First-principles data

crystal, space group, case, experiment, method, atomic volume [Å³ per atom]
4H-GeC, P63mc, started as P63mc (form 1), -, GFN1-xTB (tight binding), 12.4
trigonal HfMo4N6Zr, No. 156, -, -, PET-OMat-S (machine-learned potential), 10.7
BaSr3Pb4, Cm, -0.5% biaxial strain in the (001) plane, -, PET-MAD-S 1.6 (machine-learned potential), 37.9
triclinic As4Fe2HgO14, No. 2, -, -, PBE+U, 14.2
anatase titanium(IV) oxide, No. 141, +0.5% [110] uniaxial strain, "unstrained TiO2 (I41/amd): volume = 11.35 Å³/atom (298 K, diffraction)", PBE, 11.7
gallium monoarsenide (GaAs), -, biaxially strained by -1% in the (001) plane, unstrained GaAs (F-43m): volume = 22.59 Å³/atom (diffraction), rev-vdW-DF2, 23.1
LiSr3SbO6, R-3c, -, -, SevenNet-l3i5 (machine-learned potential), 14.6
tetragonal Ba3O9Ti2Zr, No. 123, -, -, PBEsol, 13.3
Al2SbAs, P-4m2, -, -, PBE, 26.8
tetragonal O4TiV, No. 113, biaxially strained by +1.5% in the (100) plane, -, PBEsol, 10.2
tetragonal As3Mn4Na4P, No. 99, -, -, PBEsol, 18.6
orthorhombic AsNa, No. 19, at 3 GPa, -, PET-OMAD-S (machine-learned potential), 21.8
tetragonal O4TaW, No. 119, at 12 GPa, -, PBEsol, 10.6
GeSi2O6, C2, +3.6% biaxial strain in the (010) plane, -, PET-OMAD-S (machine-learned potential), 14.0
monoclinic As2Ga5P4Sb, No. 8, -, -, PBEsol, 21.9
hexagonal AlCo4Si, No. 187, -, -, PBE, 11.2
Mn, Im-3m, -, Mn (I-43m): volume = 12.20 Å³/atom (diffraction), LDA, 10.1
monoclinic Ge3N2P2, No. 6, biaxially strained by -1% in the (001) plane, -, SevenNet-0 (machine-learned potential), 16.4
cubic AgCu2Sn, No. 225, biaxially strained by +1.5% in the (001) plane, -, r2SCAN, 15.7
anatase-type zirconium(IV) oxide, -, -, ZrO2 (P21/c): volume = 11.88 Å³/atom (diffraction), PET-OMAD-S (machine-learned potential), 14.2
ZnGeN2, R3m, at 10 GPa, ZnGeN2 (Pna21) at ambient pressure: volume = 11.40 Å³/atom (diffraction), PBE+D3(BJ), 11.1
rhombohedral Cd2S5Zn3, No. 160, biaxially strained by -2% in the (11-20) plane, -, PET-OMat-S+D3(BJ) (machine-learned potential), 21.2
rhombohedral GeMoTi, No. 160, -, -, LDA, 16.9
Pb2HfSnO6, P4/mmm, at 5 GPa, -, LDA, 13.1